Formula & Space group & System & Method & Calculated bandgap [eV] & experiment \\
\hline
AgIn0.75Ga0.25Te2 & I-42d & random alloy & HSE06 & 1.03 & - \\
chromium(IV) oxide & Pnma, no. 62 & - & r²SCAN+U & 0.00 & - \\
Ba₂LaNb₀.₅Bi₀.₅O₆ & C2/m, no. 12 & random solid solution & HSE06 & 3.88 & - \\
tetragonal germanium monophosphide & - & - & r²SCAN & 0.00 & GeP (C2/m): band gap = 0.9 eV \\
HfZr₅N₆ & C2/m, no. 12 & - & r²SCAN & 0.00 & - \\
MgSi₀.₁₂₅Ge₀.₈₇₅N₂ & Pna2₁, no. 33 & random solid solution & HSE06 & 4.34 & - \\
Sr₂V₀.₅Ti₀.₅O₄ & I4/mmm, no. 139 & random solid solution & HSE06 & 2.58 & - \\
CaYRhPd & F-43m & - & r²SCAN & 0.00 & - \\